DFT results

1. InAl3N4 (P3m1), at 15 GPa: DFT (PBEsol) (remark: without LO-TO splitting) highest Γ-point phonon frequency 876 cm⁻¹
2. CSiO₄ (P-6m2, No. 187): DFT (r2SCAN) (remark: doubtful) hole effective mass (harmonic mean over directions) 1.915 m₀
3. Ga₆AlP₃As₄ (R3m, No. 160), under biaxial strain of +1% in the (0001) plane: GFN1-xTB (tight binding) total energy per atom referenced to zero strain 1.889 meV atom⁻¹, ⟨σ_∥⟩ (tension positive) 1.294 GPa
4. Mg2Hg3S4Se (R3m): DFT (PBE) hole effective mass (harmonic mean over directions) 0.164 m₀
5. SnSi5Ge6 (Cm), +1.2% uniaxial strain along [100]: DFT (PBE) mean atomic volume 23 A^3/atom
6. Ag2InGaTe4 (Fmm2), +2.4% uniaxial strain along [010]: DFT-LDA a 8.775 Å, lattice constant b 9.016 Å, c-axis length 12.41 Å, density 6.159 g/cm3, average distance from each atom to its closest neighbor 2.674 Å, d_min(In–first shell) 2.812 Å
7. Ga2Al3 (C2/m): PET-MAD-S 1.6 (machine-learned potential) mean atomic volume 16 A^3/atom
8. Re₂SSe₃ (P3m1, No. 156): PBE+D3(BJ) mean atomic volume 18 A^3/atom
9. orthorhombic sodium borofluoride: DFT-LDA mean atomic volume 11 A^3/atom [expt.: volume = 12.11 Å³/atom (diffraction)]
10. Hf₂ZrS₆ (R-3, No. 148), under biaxial strain of +1% in the (0001) plane: vdW-DF-cx (remark: without LO-TO splitting) highest Γ-point phonon frequency 324 cm⁻¹
11. Zr₂MoRu₃Si₃ (Amm2, No. 38), +2% [100] uniaxial strain, lateral dimensions fixed: DFT (r2SCAN) average distance from each atom to its closest neighbor 2.540 Å, d_min(Si–first shell) 2.416 Å, longest Si bond length in the first coordination shell 2.811 Å
12. rock-salt baria (Fm-3m, No. 225): PET-OMAD-S (machine-learned potential) mean atomic volume 21 A^3/atom
13. Ru₂CoSn (P4₂/mmc, No. 131): DFT (PBE) near-Fermi-level density of states (DOS, window half-width ≈ 0.4 eV) 1.292 states/eV per atom, spin polarisation near the Fermi level -27.48 %, largest single-site spin moment (m_max) 1.994 Bohr magnetons
14. WMo (Pmmm, No. 47), under biaxial strain of -3% in the (100) plane: MACE-MPA-0 (machine-learned potential) mean atomic volume 15 A^3/atom
15. silicon(IV) oxide (P6₂22, No. 180), +1.5% [1-100] uniaxial strain, lateral dimensions fixed: DFT (r2SCAN) calculated electronic band gap 6.2 eV [expt.: unstrained SiO2 (phase not stated): band gap = 9.0 eV (indirect)]
16. Co₂NiPtGe₂Si₂ (P4mm, No. 99): MACE-MPA-0 (machine-learned potential) (remark: doubtful) E − E(Pmm2 ordering) -0.001 meV atom⁻¹